DFT results

AlTlNP (R3m, #160), 3 GPa; DFT-PBE; DOS at EF 0.372 states/eV per atom
Fe6Co5Ni (Pmmm), +1.6% uniaxial strain along [010]; MACE-MPA-0 (machine-learned potential); energy difference ΔE with respect to the unstrained lattice 1.354 meV/atom; axial stress under uniaxial loading (tensile positive) 2.277 GPa
Cd2STe (P3m1), P3m1 order with 38% unlike pairs; PBE+D3(BJ); volume 29.2 Å³/atom
Pd3Pt2Fe3 (P-4m2, #115); DFT-PBE; formation energy -0.12 eV per atom
CoRh (P-6m2, #187), (0001)-plane biaxial strain: +2%, cell clamped out of plane; DFT-PBEsol; mean density of states in a window of roughly ±0.2 eV centred on EF 1.135 states/eV per atom; ⟨vF⟩ 3.465 10⁵ m/s; spin polarization near the Fermi level -23.91 %; largest atomic spin magnetic moment 2.012 μB
ZnHgCdTe3 (P3m1, #156), +0.8% strain applied along the [11-20] axis; PET-OMAD-S (machine-learned potential); energy difference ΔE with respect to the unstrained lattice 0.266 meV/atom; axial stress under uniaxial loading (tensile positive) 0.326 GPa
CuS (P42/mmc), at 20 GPa; DFT-PBE; ⟨vF⟩ 6.751 10⁵ m/s
NbAlPb2O6 (P4/mmm, #123); DFT (LDA); hole conductivity effective mass (directional harmonic mean) 0.424 m_0
Mn2Ca3O7 (Cmcm, #63); DFT-PBE (remark: doubtful); effective mass of electrons 1.05 m_0
GaScMgO4 (R3m, #160); optB86b-vdW; volume 11.4 Å³/atom
MoNbSSe3 (P3m1, #156); r2SCAN+rVV10 (remark: doubtful: it includes the strain energy of another functional's geometry); formation energy -0.90 eV per atom
smithsonite (ZnCO3), -3.6% strain applied along the [0001] axis; AM05; volume 9.2 Å³/atom [observed: unstrained ZnCO3 (R-3c): volume 9.39 Å³/atom (diffraction)]
Y3In5N8 (Cmm2); PET-MAD-S 1.6+D3(BJ) (machine-learned potential); min. optical phonon freq. at Γ (imag. as negative) 113.0 cm^-1
Au2Ti (I4/mmm, #139); DFT-PBEsol; volume 16.4 Å³/atom [observed: volume 16.74 Å³/atom (diffraction)]
LiCd (Fd-3m), on the lattice of LiAl; DFT-PBE (remark: without LO-TO splitting); highest Γ-point phonon frequency 388 cm^-1
Nb2LiNaO6 (R3, #146), (0001)-plane biaxial strain: +2%, cell clamped out of plane; CHGNet 0.3.0 (machine-learned potential); energy difference ΔE with respect to the unstrained lattice 3.882 meV/atom; average in-plane normal stress (+ tensile, − compressive) 2.487 GPa